Computed values

[PBEsol] NiAl₂ in Fm3̄m: magnetization M = 0.00 μB/atom
[r2SCAN, of the electrons alone, at long wavelengths] CdCN₂ in R3̄m: index of refraction = 2.035, Δn = 0.647
[r2SCAN] zinc-blende BeSe in F-43m: frequency of the most intense Raman mode above 50 cm⁻¹ = 493 cm-1, Raman scattering efficiency of the strongest peak above 50 cm⁻¹ = 238.5 10⁻⁹ per cm and steradian, total Raman scattering efficiency above 50 cm⁻¹ (excluding LO modes) = 238.5 10⁻⁹ per cm and steradian, area fraction of the most intense Raman band among all bands above 50 cm⁻¹ (excluding longitudinal modes) = 100 %, maximum phonon frequency ω_max at the Gamma point (no NAC) = 493 cm-1 [experimental value: BeSe (F-43m): highest zone-centre phonon 501 cm⁻¹ (film, Raman scattering)]
[a fit to the RPA's screening (on r2SCAN's bands)] In₃ICl₂ in C2/m: inverse screening length = 1.15 Å⁻¹